orthorhombic SO₂ in Aea2, no. 41, external pressure of 3 GPa by HSE06+D3 → lattice constant a 5.717 Å, lattice constant b 5.592 Å, lattice constant c 5.731 Å, density 2.322 g/cm³, mean distance to the nearest neighbour 1.423 Å, shortest distance from S to its first shell of neighbours 1.423 Å [experimental value: SO2 (Aea2): a = 6.07, b = 5.94, c = 6.14 Å (143 K, diffraction, on the paper's own axes); SO2 (phase not stated) at ambient pressure: density 1.928 g/cm³ (82 K)]
hexagonal ordered Sn₀.₂₅Si₀.₇₅ in P6̄m2, no. 187, uniaxially strained by +0.5% along [0001] by r2SCAN meta-GGA → lattice constant a 4.021 Å, lattice constant c 13.44 Å, density 3.583 g/cm³, mean distance to the nearest neighbour 2.424 Å, shortest distance from Sn to its first shell of neighbours 2.531 Å, longest distance from Sn to its first shell of neighbours 2.615 Å
triclinic NaAgHgGeSSe₃ in P1, no. 1 by HSE06 hybrid DFT → lattice constant a 5.789 Å, lattice constant b 5.820 Å, lattice constant c 7.505 Å, density 5.211 g/cm³, mean distance to the nearest neighbour 2.432 Å, shortest distance from S to its first shell of neighbours 2.224 Å
orthorhombic Mg₂CdZnSe₄ in Amm2, no. 38 by r2SCAN meta-GGA → lattice constant a 4.186 Å, lattice constant b 8.405 Å, lattice constant c 11.82 Å, density 4.330 g/cm³, mean distance to the nearest neighbour 2.524 Å, mean distance from Se to its 4 nearest neighbours 2.567 Å
orthorhombic In₂AlP₃ in Imm2, no. 44 by r2SCAN meta-GGA → lattice constant a 4.068 Å, lattice constant b 12.21 Å, lattice constant c 5.760 Å, density 4.058 g/cm³, mean distance to the nearest neighbour 2.430 Å
cubic Mo₆PtGa in Pm3̄, no. 200 by r2SCAN meta-GGA → lattice constant a 4.964 Å, density 11.41 g/cm³, mean distance to the nearest neighbour 2.520 Å
orthorhombic Mg₂ZnO₃ in Immm, no. 71 by r2SCAN meta-GGA → lattice constant a 2.989 Å, lattice constant b 4.221 Å, lattice constant c 8.958 Å, density 4.760 g/cm³, mean distance to the nearest neighbour 2.096 Å, shortest distance from Mg to its first shell of neighbours 2.089 Å
Ba2HgO2Cl2 in C2/m by r2SCAN meta-GGA (remark: doubtful: two programs disagree under PBEsol) → lattice constant a 11.99 Å